Simulation summary

- ErAg2In (space group Fm-3m): GGA-PBEsol unit-cell edge length a 6.893 Å, density ρ 10.10 g/cm^3, mean NN distance 2.985 Å, min. internuclear distance 2.985 Å; vs expt.: a = 6.882 Å (diffraction)
- TiAuIn (space group #63): r²SCAN unit-cell edge length a 4.656 Å, unit-cell parameter b 8.059 Å, lattice parameter c 5.898 Å, density ρ 10.79 g/cm^3, mean NN distance 2.774 Å, average bond length from In to its 11 closest atoms 2.941 Å
- rock salt MgSe, Ti_Mg center, 1 in 16: r²SCAN unit-cell edge length a 5.462 Å, mean dopant-site bond length (CN = 6) 2.727 Å, ΔV/V (per-atom volumes) -0.120 %
- MnFe3Co4Ni8 (space group Pmm2), Al substituting for Ni (site 6 of 8), 12.5% Al: GGA-PBEsol unit-cell edge length a 3.456 Å, unit-cell parameter b 3.564 Å, lattice parameter c 14.03 Å, mean dopant-site bond length (CN = 12) 2.517 Å, ΔV/V (per-atom volumes) 1.427 %
- SbAsTe3 (space group #62), Pb_As center, 1 in 8: r2SCAN+D3(BJ) unit-cell edge length a 10.32 Å, unit-cell parameter b 4.152 Å, lattice parameter c 14.88 Å, mean dopant-site bond length (CN = 6) 3.122 Å, ΔV/V (per-atom volumes) 1.333 %
- Cu2SiS3 (space group Cmc21), Br substituting for S (next to 3 Cu and 1 Si), 1 in 18: HSE unit-cell edge length a 11.05 Å, unit-cell parameter b 6.434 Å, lattice parameter c 6.164 Å, mean dopant-site bond length (CN = 4) 2.637 Å, ΔV/V (per-atom volumes) 2.187 %
- HfZrVS6, Cr_V center in a sheet, 1 in 4: GGA-PBEsol unit-cell edge length a 6.035 Å, vertical distance between the top and bottom atoms 2.913 Å, mean dopant-site bond length (CN = 6) 2.404 Å, relative variation of the area per atom -0.003 %
- In5GaP3Sb3 (space group #156), Se_Sb center (site 1 of 3), 1 in 9: r²SCAN unit-cell edge length a 4.361 Å, lattice parameter c 21.27 Å, mean dopant-site bond length (CN = 4) 2.749 Å, ΔV/V (per-atom volumes) -0.350 %
- AlB2-type TaB2 (space group #191), Ag_Ta center, 1 in 24: r²SCAN unit-cell edge length a 3.086 Å, lattice parameter c 3.334 Å, mean dopant-site bond length (CN = 12) 2.468 Å, ΔV/V (per-atom volumes) 0.561 %
- Ca2GeO4 (space group #70), Sb_Ge center, 1 in 6: r²SCAN unit-cell edge length a 6.373 Å, unit-cell parameter b 10.23 Å, lattice parameter c 12.23 Å, mean dopant-site bond length (CN = 4) 1.975 Å, ΔV/V (per-atom volumes) 2.160 %
- ZnSiO3 (space group #72), Ga_Si center, 1 in 12: GGA-PBEsol unit-cell edge length a 9.348 Å, unit-cell parameter b 10.90 Å, lattice parameter c 5.531 Å, mean dopant-site bond length (CN = 4) 1.807 Å, ΔV/V (per-atom volumes) 0.631 %
- L12 TiRh3, Ge_Ti center, 1 in 8: r²SCAN unit-cell edge length a 3.819 Å, mean dopant-site bond length (CN = 12) 2.698 Å, ΔV/V (per-atom volumes) -0.105 %